Simulation summary

formula	space group	system	functional	remark	result	lab value
SrIn2O4 (strontium indium oxide)	#139	-	DFT-LDA	-	directionally averaged hole effective mass (harmonic mean) 1.606 m_0	-
WMo5N3	#156	under biaxial strain of +2% in the (0001) plane	OFR2	-	near-Fermi-level density of states (DOS, window half-width ≈ 0.2 eV) 0.605 states/eV per atom	-
Pb5SnSe6	#164	ε_[0001] = +1%, uniaxial	r2SCAN meta-GGA	-	mean atomic volume 29.2 A^3/atom	-
Mg3Y4Ag	#123	under biaxial strain of -1.5% in the (110) plane	r2SCAN meta-GGA	-	(110) out-of-plane strain 0.789 %	-
Ca3Mg6BiSb2As3	#157	-	GW (G₀W₀@r²SCAN)	-	calculated bandgap energy 1.94 eV	-
IrGe	#186	-	WC	-	calculated bandgap energy 0.00 eV	IrGe (B13, MnP type, Pnma): band gap 0 eV (a metal, no gap)
CuGaSi2O6	#146	under an applied pressure of 10 GPa	HSE06 hybrid DFT	-	CBM effective mass 0.39 m_0	-
RuCo6	C2/m	-	DFT (PBEsol)	-	cell length a 7.863 Å; b 3.502 Å; c 5.553 Å; density 9.974 g/cm³; mean nearest-neighbour distance 2.439 Å; angle between the a and c axes of the conventional cell 98.05 degrees	-
Ca2LaAg2In7	#166	-	r²SCAN-L	doubtful: it includes the strain energy of another functional's geometry	enthalpy of formation -0.34 eV atom⁻¹	-
MgCd3Hg2Te6	C2	-	DFT (PBEsol)	-	directionally averaged hole effective mass (harmonic mean) 0.108 m_0	-
Na3AlF6 (sodium aluminum hexafluoride)	#139	under an applied pressure of 20 GPa	TPSS	-	calculated bandgap energy 6.40 eV	-
MgAu5P	#123	-	DFT (PBEsol)	-	enthalpy of formation -0.15 eV atom⁻¹	-
β-Cr2N	P-31m	+3% uniaxial strain along [1-100], other dimensions held	PET-OMat-S (machine-learned potential)	-	E(ε) − E(0) 9.071 meV per atom; uniaxial tensile stress (negative in compression) 9.645 GPa	-
ThZrTiO6	#8	ε_[100] = +0.8%, uniaxial	HSE06 hybrid DFT	-	cell length a 10.34 Å; b 3.882 Å; c 7.135 Å; density 6.268 g/cm³; mean nearest-neighbour distance 1.994 Å; shortest bond length from Th to its first coordination sphere 2.310 Å	-
D019 MoCo3	P63/mmc	-	HISS	-	magnetic moment per atom 1.47 μB/atom	-
La9Fe2Sn3	P-3m1	-	mBEEF	doubtful: it includes the strain energy of another functional's geometry	enthalpy of formation -0.47 eV atom⁻¹	-
Mg2SnSiN4	#40	-	DD-PBE0	-	calculated bandgap energy 2.35 eV	-
Pd3Si4	#12	-	SevenNet-l3i5 (machine-learned potential)	-	lowest optical phonon frequency at Γ (imaginary shown as negative) 69.56 cm-1	-
AgSb2F12 (silver(II) hexafluoroantimonate)	#2	-	rVV10	-	mean atomic volume 14.5 A^3/atom	volume 14.65 Å³/atom (diffraction)
Ru13Sn3	Pm-3m	on the lattice of Fe13Sn3	OFR2	-	magnetic moment per atom 0.24 μB/atom	-
VW3O8	#71	ε_[001] = -3.6%, uniaxial	SCAN+rVV10	-	magnetic moment per atom 0.07 μB/atom	-
InAl7As7P	#8	under an applied pressure of 8 GPa	r2SCAN meta-GGA	doubtful	CBM effective mass 0.31 m_0	-
CdRhSi2	P4/nmm	on the lattice of ZnRhSi2	DFT-LDA	-	near-Fermi-level density of states (DOS, window half-width ≈ 0.2 eV) 0.272 states/eV per atom	-
InZr4TiN4	#8	-	r2SCAN meta-GGA	-	density 6.799 g/cm³; mean nearest-neighbour distance 2.205 Å; cell length a 13.64 Å; b 3.259 Å; c 6.614 Å; angle between the a and c axes of the conventional cell 104.1 degrees	-
Sr2CuF6	#64	ε_[100] = +0.5%, uniaxial	PET-OMat-S (machine-learned potential)	-	mean atomic volume 15.5 A^3/atom	unstrained Sr2CuF6 (Cmce): volume 14.88 Å³/atom (diffraction)
Hg2Cd2STe3	#47	-	r2SCAN meta-GGA	-	enthalpy of formation -0.24 eV atom⁻¹	-
Ti3Se4	#12	-	DFT (PBEsol)	-	mean atomic volume 18.7 A^3/atom	-
Pb4SnS2Se3	#166	-	PBE0	-	calculated min. direct gap 1.068 eV	-
BaCd2	#74	-	HSE06 hybrid DFT	-	enthalpy of formation -0.35 eV atom⁻¹	-
Sc3Ir2Zn	P4/mmm	on the lattice of Sc3Co2Zn	DFT (PBEsol)	-	single-crystal elastic constant C33 233.6 GPa; single-crystal elastic constant C44 105.0 GPa; Poisson's ratio ν_H in the Hill approximation 0.299; v_L (polycrystal) 5.325 km/s; transverse elastic wave velocity in the polycrystal 2.853 km/s; elastic-constant Debye temperature T_D 379.0 K	-
ZrSnTeS3	-	two-dimensional structure	r2SCAN meta-GGA	doubtful: differences from other cells or methods may come from unequal k-meshes, smearings or other settings	mean 2D Young's modulus 55.62 N/m	-
Ba4RuAu	#12	-	r2SCAN meta-GGA	-	elastic-constant Debye temperature T_D 95.50 K	-